{"formula": "Cr2O4Zn", "sg": "I41/amd, no. 141", "xc": "PBE", "lattice parameter along the a axis [Å]": 5.960, "length of lattice vector c [Å]": 8.291, "lab value": "a = 5.889, c = 8.317 Å (6.9 K, synchrotron X-ray powder diffraction)"}
{"formula": "portlandite (CaH2O2)", "case": "sheet, 1-layer-thick film", "xc": "LDA", "IP [eV]": 5.00}
{"formula": "In6SSe4Te", "sg": "Cm, no. 8", "xc": "PBEsol+D3(BJ)", "calculated direct band gap [eV]": 0.751}
{"formula": "β-GaS", "sg": "P63/mmc, no. 194", "case": "sheet, 3-layer stack", "xc": "optB86b-vdW", "CBM depth below vacuum [eV]": 4.09}
{"formula": "AgAl3", "sg": "C2/m, no. 12", "case": "(010) slab, 5.9 Å thin film", "xc": "PBE", "E_vac − EF [eV]": 4.27}
{"formula": "β-N4Si3", "case": "(0001) slab, 5.8 Å thin film", "xc": "HSE06", "IP [eV]": 7.03}
{"formula": "GeN4Si2", "sg": "P21/m, no. 11", "case": "(010) slab, 7.5 Å thin film", "xc": "PET-OMat-S+D3(BJ) (machine-learned potential)", "surface energy per unit area [J m-2]": 2.77}
{"formula": "As2GaIn2Sb", "sg": "P3m1, no. 156", "case": "(11-20) slab, 8.8 Å thin film", "xc": "revPBE+D3(BJ)", "remark": "doubtful: it includes the strain energy of another functional's geometry", "surface energy per unit area [J m-2]": 0.71}
{"formula": "Ga2NbSb2Sc", "sg": "Amm2, no. 38", "case": "(010) slab, 5.9 Å thin film", "xc": "PBEsol", "surface energy per unit area [J m-2]": 1.22}
{"formula": "P-AuBr", "case": "Cd substituting for Au, 12.5% Cd doping, +1.2% biaxial strain in the (001) plane", "xc": "PBE0", "calculated widest band gap in the vicinity of the Fermi level [eV]": 0.294, "calculated E_LUMO − E_HOMO [eV]": 0.000}
{"formula": "SSeSn", "sg": "Cm, no. 8", "case": "sheet, 1-layer-thick film", "xc": "LAK", "remark": "doubtful", "CBM depth below vacuum [eV]": 4.97}
{"formula": "CoPdGe2", "sg": "Pmn21", "case": "(100) surface, 5.1 Å film", "xc": "PBE", "E_vac − EF [eV]": 4.48}